Simulation summary

We ran HSE06+D3 on AsS$_2$Sb$_2$ [C2/m] (+2.25% biaxial strain in the (001) plane, other dimensions held) and found that its calculated direct gap E$_g$,dir is 0.807 eV, its elastic strain energy is 5.839 meV atom⁻¹ and its mean biaxial stress (tension positive) is 1.685 GPa.
We ran DD-r²SCANH on VNO2F6 [Cmmm] and found that its calculated direct gap E$_g$,dir is 7.829 eV.
When F$_2$NiSSe$_5$ [P1] is calculated with hybrid DFT (HSE06), the calculated direct gap E$_g$,dir is 2.259 eV.
When scheelite-type O$_4$ScV (-0.5% biaxial strain in the (001) plane) is calculated with hybrid DFT (HSE06), the calculated direct gap E$_g$,dir is 4.097 eV, the elastic strain energy is 0.654 meV atom⁻¹ and the mean biaxial stress (tension positive) is -1.782 GPa. When unstrained O4ScV (I41/amd) is measured, the optical gap is 3.49 eV (77 K, lowest band of the luminescence excitation spectrum).